{"compound": "HfLi₂O₆Te", "space_group": "No. 146", "method": "r²SCAN", "density-of-states mass of conduction electrons [m0]": 1.7, "conduction-band effective DOS at 300 K [cm⁻³]": 5.5e+19, "energy separation between the two lowest conduction bands [eV]": 2.64, "hole effective mass m_p* [m0]": 3.5, "m*_DOS,h [m0]": 12, "N_v at 300 K [cm⁻³]": 1e+21}
{"compound": "LaSe2", "space_group": "P21/c", "expt.": "LaSe2 (P21/c): band gap = 1.06 eV (film, optical transmission)", "method": "HSE06", "calculated bandgap [eV]": 0.67}
{"compound": "Cu₅InLa₁₂", "space_group": "No. 71", "method": "r²SCAN", "shortest Cu–Cu bond length [Å]": 2.59, "La–Cu nearest-neighbor distance [Å]": 2.96, "La–In nearest-neighbor distance [Å]": 3.51}
{"compound": "AuCa₃Pd₈", "space_group": "No. 160", "method": "r²SCAN", "Drude plasma energy ħΩ_p [eV]": 3.68, "root-mean-square Fermi velocity [×10⁵ m/s]": 3.98, "ρ·λ [×10⁻¹⁶ Ω m²]": 15.3, "ω_p,min [eV]": 3.33, "plasma frequency along the direction where it is highest [eV]": 3.84, "ρλ product along the best axis [×10⁻¹⁶ Ω m²]": 14.4}
{"compound": "Ca₂IrO₆Ru", "space_group": "No. 12", "system": "Mössbauer signal from 193Ir nuclei", "method": "r²SCAN", "chemical isomer shift of Ir relative to iridium metal [mm/s]": -0.75}
{"compound": "BrClF₂Sr₂", "space_group": "No. 99", "method": "HSE06", "calculated bandgap [eV]": 6.88}
{"compound": "AuMg₂Pd", "space_group": "No. 123", "method": "r²SCAN", "lightness (L*)": 87, "a*": 3, "CIELAB b*": -1, "C* value in CIELAB color space": 3}
{"compound": "In₆Pt₄Sr", "space_group": "No. 121", "method": "r²SCAN", "calculated bandgap [eV]": 0.00}
{"compound": "Al₂MnTe₄", "space_group": "No. 121", "method": "r²SCAN+rVV10", "shear modulus μ [GPa]": 17.5, "modulus of elasticity [GPa]": 44.9, "Poisson's ratio": 0.28, "density ρ [g cm⁻³]": 4.70, "hydrostatic bulk modulus [GPa]": 34.2, "A_U": 1.2}
{"compound": "BiGaSnSr₂", "space_group": "No. 59", "method": "r²SCAN+rVV10", "volume-normalized absorption cross section of a small nanosphere in water (400–700 nm) [μm²/μm³]": 14, "volume-normalized absorption cross section of a small nanosphere in water (700–1350 nm) [μm²/μm³]": 5.8}
{"compound": "PmRb₂SmTe₄", "space_group": "No. 10", "method": "r²SCAN+rVV10", "m_h* along b [m0]": 0.39, "effective hole mass parallel to a [m0]": 0.39, "out-of-plane hole effective mass (⊥ ab) [m0]": 2.3}
{"compound": "Au₂P₂Sb", "space_group": "No. 12", "method": "r²SCAN", "mean Bader effective charge Q_B of Au [e]": -0.12, "mean Bader effective charge Q_B of Sb [e]": 0.51, "mean Bader effective charge Q_B of P [e]": -0.14}
{"compound": "AlHfNTi₂", "space_group": "No. 63", "method": "r²SCAN", "free-carrier plasma energy without interband screening [eV]": 3.77, "minimum principal-axis bare plasma energy ħω_p,min [eV]": 2.03, "lowest bulk plasmon energy [eV]": 15.33, "absorptance averaged over the solar spectrum in the opaque limit [%]": 48, "daylight transmittance of a 10 nm film [%]": 24, "bandwidth of hyperbolic dispersion [eV]": 0.00}
{"compound": "OS₂Ti₆", "space_group": "No. 12", "method": "r²SCAN", "V/N [Å³/atom]": 13.5}
{"compound": "C₁₂H₂₀N₆O₈S₂Zn", "space_group": "No. 12", "method": "r²SCAN+rVV10", "absolute value of the nuclear quadrupole coupling constant of sulfur [MHz]": 35.6, "max. NQR freq. (S) [MHz]": 17.8}
{"compound": "YZn₅", "space_group": "No. 194", "expt.": "YZn5 (P6/mmm): volume = 17.00 Å³/atom (diffraction)", "method": "r²SCAN", "V/N [Å³/atom]": 16.7}